Calculated properties

Ni2Al (#164) / r²SCAN / cell volume per atom 11.3 Å^3/atom
LiAu2Sn (Pmmn) / r²SCAN / cell volume per atom 17.9 Å^3/atom
platinum(II) sulfate (PtSO4) (#15) / r²SCAN / cell volume per atom 14.3 Å^3/atom
LiRhSb (#129) / r²SCAN / cell volume per atom 18.3 Å^3/atom
MgZnTi2O6 (#146) / r²SCAN / cell volume per atom 10.2 Å^3/atom
NaLaNb4O12 (#3) / r²SCAN / cell volume per atom 13.4 Å^3/atom
Sr2MgAl3 (#166) / r²SCAN / cell volume per atom 25.1 Å^3/atom; vs measured: Sr2MgAl3 (P63/mmc): volume = 29.69 Å³/atom (293 K, diffraction)
RbIn4 (I4/mmm) / r²SCAN / cell volume per atom 31.0 Å^3/atom
alpha-AgSbS2 (C2/c) / HSE / cell volume per atom 24.9 Å^3/atom; vs measured: volume = 23.17 Å³/atom (diffraction)
Li3Ge (#160) / r²SCAN / cell volume per atom 15.1 Å^3/atom
Ta5Ga3 (#140) / r²SCAN / cell volume per atom 16.6 Å^3/atom
ThZnSi (#194) / r²SCAN / cell volume per atom 21.0 Å^3/atom